Calculated properties

Ru2Si3 (space group Pbcn) by r²SCAN+rVV10 -> cohesion energy 6.20 eV/atom
Al₂MgO₄ spinel (space group #227) by r2SCAN -> E_form -3.25 eV/atom; vs experiment: formation enthalpy -2299 kJ/mol (298 K, NIST-JANAF thermochemical tables)
galaxite (Al₂MnO₄) by r²SCANh -> K_0 207 GPa; vs experiment: bulk modulus 200 GPa (single crystal, Brillouin scattering)
rhombohedral Ni₃S₂, at the r2SCAN geometry by RPA -> cohesion energy 3.99 eV/atom; vs experiment: cohesive energy 4.3 eV per atom
NaCl-type TmTe, 4f electrons not frozen in the core by r2SCAN (remark: in its own antiferromagnetic order) -> total magnetic moment per atom 0.00 μ_B/atom
PtPr (space group #62) by r²SCAN+D4 -> lattice parameter a 7.409 Å, length of lattice vector b 4.592 Å, unit cell dimension c 5.738 Å
fluorite-type LaH2 (space group Fm-3m) by B3LYP -> E_form -0.75 eV/atom; vs experiment: formation enthalpy -48.3 kcal/mol (298 K)
spinel Cr₂CdSe₄ (space group #227) by PBE -> total magnetic moment per atom 0.86 μ_B/atom; vs experiment: saturation moment per atom 0.803 μB (spinel)
dimorphite (As₄S₃) by MS2 -> E_form -0.14 eV/atom
rock salt TiC (space group #225) by PBE -> elastic constant C33 512 GPa, elastic constant C44 170 GPa, elastic constant C66 170 GPa; vs experiment: C44 175 GPa
berthierite (FeSb₂S₄) by rVV10 -> total magnetic moment per atom 0.00 μ_B/atom
Rh₃Hf (space group #221) by vdW-DF-cx -> lattice parameter a 3.898 Å; vs experiment: a = 3.911 Å (diffraction)
Sn₇Ru₃ (space group #229) by r²SCAN+D4 -> E_form -0.20 eV/atom
Fe2(SeO3)3 (space group P63/m) by r²SCAN0 -> lattice parameter a 7.906 Å, unit cell dimension c 7.305 Å; vs experiment: a = 7.872, c = 7.326 Å (single crystal, single-crystal X-ray diffraction)
CrOCl (space group #59) by r²SCAN+rVV10 -> total magnetic moment per atom 1.00 μ_B/atom
Th3P4-type Hf₃N₄ by revTPSS -> lattice parameter a 6.679 Å; vs experiment: a = 6.702 Å (powder)
Pb₅Ge₃O₁₁ (space group #143) by revPBE+D3 (remark: D3 may have made this false) -> elastic constant C33 92.5 GPa, elastic constant C44 19.5 GPa, elastic constant C66 21.7 GPa; vs experiment: C33 93 GPa (298 K, ultrasonic pulse superposition), C44 22.4 GPa (298 K, ultrasonic pulse superposition), C66 21.3 GPa (298 K, ultrasonic pulse superposition)
MgNaF₃ (space group #62) by r²SCAN+D3 -> polycrystalline shear modulus G 48.0 GPa, isotropic Young's modulus 120 GPa, ν_iso 0.252, elastic constant C11 155 GPa, elastic constant C12 45.7 GPa, elastic constant C13 58.4 GPa; vs experiment: shear modulus 46.7 GPa (perovskite, 298 K, Voigt-Reuss-Hill average)
L12 Rh₃Th by r²SCAN+D4 -> E_form -0.73 eV/atom; vs experiment: formation enthalpy -0.8335 eV/atom (cubic, 298 K)
Pb₅P₃O₁₂Cl (space group #176) by PBE -> lattice parameter a 10.215 Å, unit cell dimension c 7.382 Å; vs experiment: a = 9.97, c = 7.33 Å (pyromorphite)
RhCeAs (space group #62) by BLYP -> theoretical band-gap energy 0.00 eV
SnTiNi₂ (space group #225) by r2SCAN -> average volume per atom 14.0 Å3/atom; vs experiment: volume 14.11 Å³/atom (diffraction)
MnPSe₃ (space group #148) by r2SCAN -> E_form -0.51 eV/atom
B1 YbTe by OFR2 -> polycrystalline shear modulus G 32.6 GPa, isotropic Young's modulus 77.2 GPa, ν_iso 0.184, elastic constant C11 118 GPa, elastic constant C12 2.2 GPa, elastic constant C13 2.2 GPa
bytízite (Cu₃SbSe₃) by r2SCAN -> cohesion energy 3.30 eV/atom
EuMnO3 (space group Pnma) by rev-vdW-DF2 -> average volume per atom 11.1 Å3/atom; vs experiment: volume 11.67 Å³/atom (diffraction)
MnCsBr₃ (space group #194) by rev-vdW-DF2 -> polycrystalline shear modulus G 8.20 GPa, isotropic Young's modulus 21.2 GPa, ν_iso 0.296, elastic constant C11 31.8 GPa, elastic constant C12 11.0 GPa, elastic constant C13 7.3 GPa
CeOs4P12 (space group Im-3) by PBEsol -> polycrystalline shear modulus G 124 GPa, isotropic Young's modulus 307 GPa, ν_iso 0.233, elastic constant C11 364 GPa, elastic constant C12 105 GPa, elastic constant C13 105 GPa
hcp Sc (space group P63/mmc) by r²SCAN+D4 -> K_0 58 GPa; vs experiment: bulk modulus 56.6 GPa (hexagonal)
EuF3 (space group Pnma) by HSE06+D3 -> spin moment of europium 5.88 μ_B
AlSb (space group F-43m) by SCAN -> TO(Γ) frequency 318 cm-1; vs experiment: zone-centre TO phonon 318 cm⁻¹ (zincblende, 298 K)
Lu₇CsSe₁₁ (space group #64) by vdW-DF2 -> E_form -1.85 eV/atom